Simulation summary

InGaAl2N3P in Imm2 was studied in DFT-LDA (remark: doubtful: it includes the strain energy of another functional's geometry), where its ΔE relative to the Cm configuration equals 6.673 meV/atom.
C10H8Cl2AgI2N2 in P-1 was studied in v2-sregTM, where its calculated E_gap equals 0.0 eV.
Within hybrid DFT (HSE06), BaCa2NP in P4/mmm, No. 123 is found to have a calculated lowest direct bandgap of 0.494 eV.
Within PET-OMat-S (machine-learned potential), NbV2P in Cmcm is found to have a frequency of the lowest Γ-point optical mode (negative values denote imaginary frequencies) of 104.1 cm^-1.
Within DFT (PBEsol), Zr8Ir5RhFe2 in Cm, No. 8 is found to have a volume of 17 Å3/atom.
Ti2WMoCo8 in P3m1 (+1.8% shear strain between [0001] and [1-100]) was studied in SevenNet-0 (machine-learned potential), where its E(ε) − E(0) equals 0.220 meV/atom and its shear stress component equals 0.313 GPa.
CsTaAs2O8 in C2/m, No. 12 (biaxially strained by +0.5% in the (010) plane) was studied in hybrid DFT (HSE06), where its volume equals 19 Å3/atom.
Within TM, AuAg2Sn2 in Pmma, No. 51 (in the AuCo2Sn2 lattice) is found to have an electronic density of states near the Fermi level (within about 0.2 eV) of 0.323 states/eV per atom.
CuNi in Pmma, No. 51 was studied in hybrid DFT (HSE06), where its calculated E_gap equals 0.0 eV.
CaPdPO6 in P312, No. 149 ((0001) plane strained biaxially by -3.6%, remaining dimensions unchanged) was studied in DFT (PBEsol), where its calculated E_gap equals 0.0 eV.
Within hybrid DFT (HSE06), PbZn4S4Te in Imm2, No. 44 is found to have a lattice parameter a of 3.961 Å, a b lattice parameter of 4.058 Å, a c of 29.91 Å, a crystallographic density Dx of 5.004 g/cm3 and a mean distance to the closest neighbouring atom of 2.437 Å.
La2Pd4Pt2Ga in C2/m, No. 12 was studied in r²SCAN+rVV10, where its electronic density of states near the Fermi level (within about 0.2 eV) equals 0.371 states/eV per atom.
MnCu3Zn4 in P4/mmm, No. 123 (biaxially strained by +0.75% in the (100) plane) was studied in DFT (r2SCAN), where its net magnetization equals 0.5 μ_B/atom.
Within HISS, LaAu4In3 in P4/mmm, No. 123 is found to have a frequency of the lowest Γ-point optical mode (negative values denote imaginary frequencies) of -40.39 cm^-1.
Within DFT (r2SCAN), USbBi in P4/nmm (+1.2% biaxial strain in the (001) plane) (remark: doubtful: the cell isn't fully relaxed) is found to have an electronic density of states near the Fermi level (within about 0.4 eV) of 1.136 states/eV per atom, a maximum site-projected spin moment of 2.422 μ_B, an E(ε) − E(0) of 5.940 meV/atom and an average in-plane stress (tensile positive) of 0.951 GPa.
Within DFT-LDA, Al2S3 in Cm is found to have a calculated lowest direct bandgap of 1.696 eV. In experiments on Al2S3 (P61), the band gap is 4.1 eV.
Within DFT (PBEsol), MgCr5Te8 in F-43m, No. 216 is found to have a formation energy of -0.2 eV atom⁻¹.
Pd3Ga7 in Im-3m, No. 229 was studied in DFT (r2SCAN), where its formation energy equals -0.4 eV atom⁻¹.
PbGeSi in P-3m1, No. 164 (biaxially strained by -2.4% in the (0001) plane) was studied in mTASK, where its electronic density of states near the Fermi level (within about 0.2 eV) equals 0.282 states/eV per atom.
TiSn3S7Se in R3m, No. 160 (under uniaxial strain of -1% in the [0001] direction) was studied in DFT (PBEsol) (remark: doubtful: the gap is so narrow that the bands may be inverted), where its hole effective mass (harmonic mean over directions) equals 0.793 m_e.
ZrSnSSe3 in Cm was studied in r²SCAN+D3(BJ), where its shortest Sn–X distance (X in the first shell) equals 2.618 Å and its distance from tin to the furthest atom in its first coordination sphere equals 2.775 Å.
GaTlBi2 in Ama2, No. 40 was studied in DFT (PBEsol), where its volume equals 36 Å3/atom.
Nb8Ga in I4/mmm, No. 139 was studied in DFT (PBEsol), where its volume equals 17 Å3/atom.
Within DFT (PBEsol), Ni3Cu2Ga in Cmmm, No. 65 is found to have a formation energy of -0.2 eV atom⁻¹.
Within PET-OMat-S (machine-learned potential), Ta2Co3NiSi4 in P-4m2, No. 115 is found to have a formation energy of -0.5 eV atom⁻¹.
Within DFT (r2SCAN), ordered Mg0.25Cd0.75Se0.25S0.25Te0.5 in Cm, No. 8 is found to have a formation energy of -0.8 eV atom⁻¹.
C8H8N4O2 in P21/c was studied in rVV10, where its volume equals 9 Å3/atom. When C8H8N4O2 (P21/c) is measured, the volume is 8.95 Å³/atom (100 K, diffraction).
ordered K0.5Rb0.5UO3 in Fm-3m, No. 225 (under uniaxial strain of +2% in the [111] direction) was studied in LDA+U, where its net magnetization equals 0.2 μ_B/atom.
Within HISS, Ni7PtSn8 in P-3m1, No. 164 (under uniaxial strain of -1.5% in the [1-100] direction) is found to have an electronic density of states near the Fermi level (within about 0.4 eV) of 0.323 states/eV per atom, an E(ε) − E(0) of 1.359 meV/atom and a uniaxial stress (tension positive) of -1.689 GPa.
Within AM05, Ti2Bi in I4/mmm, No. 139 is found to have an electronic density of states near the Fermi level (within about 0.2 eV) of 1.233 states/eV per atom.
Within hybrid DFT (HSE06), ordered SnS0.2Se0.6Te0.2 in I4mm, No. 107 (in the Pb5SSe3Te lattice) is found to have a calculated E_gap of 0.5 eV.
GeZrO3 in P4mm, No. 99 was studied in sX-LDA, where its E_onset (α = 10 μm⁻¹) equals 4.353 eV, its R(589 nm) equals 16.03 %, its real refractive index (589 nm) equals 2.336, its absorption index k at 589 nm equals 0.000, its real refractive index (193 nm) equals 2.846 and its absorption index k at 193 nm equals 1.102.